Computed values

At the HSE06 level, intermetallic Rb$_2$LiBi in Cmcm, No. 63 shows a calculated E$_g$ (direct) of 0.993 eV.
At the HSE06 level, CdSc4P4S in R3m shows a calculated E$_g$ (direct) of 2.268 eV.
At the HSE06 level, the indium gallium aluminum arsenide In$_3$Ga$_2$AlAs$_6$ in C222, No. 21 shows a calculated E$_g$ (direct) of 0.919 eV.
At the rSCAN level, the scandium sulfide Sc$_2$S$_3$ in R$\bar{3}$c, No. 167 shows a calculated E$_g$ (direct) of 2.069 eV. Experimentally, Sc2S3 (Fddd) has a band gap of 2.8 eV.
At the HSE06 level, the lithium tin phosphide LiSnP in R$\bar{3}$m, No. 166 (on the lattice of LiSnAs) shows a calculated E$_g$ (direct) of 0.196 eV.
At the DD-PBE0 level, the magnesium mercury zinc sulfide Mg$_2$HgZnS$_4$ in P3m1, No. 156 shows a calculated E$_g$ (direct) of 2.482 eV.
At the PBEsol+U level, Ti2N2O in I4/mmm shows a calculated E$_g$ (direct) of 1.470 eV.
At the r2SCAN level, BaCa3Te4 in Pm-3m (on the lattice of BaSr3Te4) shows a calculated E$_g$ (direct) of 2.157 eV.
According to DD-RSH-CAM, the potassium lutetium niobium oxide KLu$_2$NbO$_6$ in R3, No. 146 has a calculated E$_g$ (direct) of 6.827 eV.
According to DD-RSH-CAM, AlBN$_2$ in Pmn2$_1$, No. 31 (+3% biaxial strain in the (100) plane, other dimensions held) has a calculated E$_g$ (direct) of 6.701 eV.
At the HSE06 level, the tin telluride SnTe in Pnma, No. 62 shows a calculated E$_g$ (direct) of 0.988 eV. In experiments on SnTe (Fm-3m), the band gap is 0.3 eV (0 K).
According to DD-RSH-CAM, C2F6O3 in P-1 (at 3 GPa) has a calculated E$_g$ (direct) of 12.74 eV.
At the HISS level, SrCaOTe in P6$_3$mc, No. 186 shows a calculated E$_g$ (direct) of 2.554 eV, a hole eff. mass (directional harmonic avg.) of 0.656 m₀, a VRH shear modulus G of 19.29 GPa, a modulus of elasticity (Hill average) of 50.40 GPa, a C$_{11}$ of 60.65 GPa and a C$_{12}$ of 31.92 GPa.
At the r2SCAN level, the strontium calcium sulfide SrCaS$_2$ in P4/mmm, No. 123 (+3% biaxial strain in the (001) plane) shows a calculated E$_g$ (direct) of 2.889 eV.
At the r2SCAN+SOC level, scheelite-type BaMoO$_4$ shows a calculated E$_g$ (direct) of 4.498 eV. In the lab, it shows an optical gap of 4.43 eV (at an unstated temperature, by optical absorption, on a single crystal).
At the SCAN level, the lithium calcium arsenide LiCaAs in P$\bar{6}$m2, No. 187 shows a calculated E$_g$ (direct) of 1.547 eV.